Calculated properties

Compound  Symmetry  Case  Method  Remark  Result  observed
SnPdZr(010) slab  Pnma  4.5 Å film  hybrid DFT (HSE06)  -  calculated band gap 0.00 eV  -
Bi₄CuTe₇  P3̄m1  -  DFT-LDA  -  density of states within about 0.4 eV of the Fermi level 0.431 states/eV per atom  -
V₂Y₂O₇  C2/m  substitutional N on the O site (N_O) (site 3 of 3), 1 in 21  DFT (r2SCAN)  -  net spin moment of the cell 5 μB; largest spin moment on one atom 1.176 μB  -
magnesium metavanadate (MgV₂O₆)  C2/c  (001)-oriented surface, 8.1 Å film  DFT (r2SCAN)  -  ionization potential 8.57 eV  -
TiNiLa₂O₆(112̄0) slab  R3̄  5.6 Å film  DFT (PBEsol)  not the ground state  electron affinity 4.21 eV  -
Ca5Ir3O12  P-62m  -  DFT (r2SCAN)  -  lattice constant a 9.397 Å; lattice constant c 3.212 Å  a = 9.427, c = 3.195 Å (powder XRD)
AuAsTe4  C2/m  (010) surface, 6.3 Å film  DFT (PBEsol)  -  work function 4.87 eV  -
SrGeSe3  C2/m  -  hybrid DFT (HSE06)  -  calculated smallest direct gap 2.249 eV; hole mass (harmonic mean over directions) 0.751 m_e  -
AlGaS3  Cc  -  hybrid DFT (HSE06)  doubtful: it includes the strain energy of another functional's geometry  energy of mixing from Ga2S3 and Al2S3 in the I41md structure 1.964 meV/atom  -
K3Na2I5  Immm  S substituting for I (next to 4 K and 2 Na), 1 in 15  evGW@r2SCAN  -  calculated gap between filled and empty levels 4.228 eV  -
Sc4GeS3  I4/mmm  -  DFT (PBEsol)  -  bulk modulus 101 GPa  -
Mn₂V₆Ti  C2/m  -  MACE-MPA-0 (machine-learned potential)  -  volume 13.0 Å³ per atom  -
RhGaSb  F-43m  neutral Ga-on-Sb antisite, 24-atom cell, from the pure elements  DFT (PBEsol)  -  defect formation energy 0.20 eV  -
HfSnS2Te2  Cm  neutral Sn vacancy (next to 4 S and 2 Te), 36-atom cell, from the pure elements  PET-MAD-S 1.6 (machine-learned potential)  -  defect formation energy 2.25 eV  -
MnNaRb₂F₆  I4/mmm  substitutional Ni on the Mn site (Ni_Mn), 1 in 4  DFT (r2SCAN)  -  lattice constant a 5.914 Å; lattice constant c 8.519 Å; mean distance from the doped site to its 4 nearest neighbours 1.995 Å; change in volume per atom -0.793 %  -
Cu₃Au₄  I4/mmm  -  DFT (r2SCAN)  -  density of states within about 0.2 eV of the Fermi level 0.280 states/eV per atom  -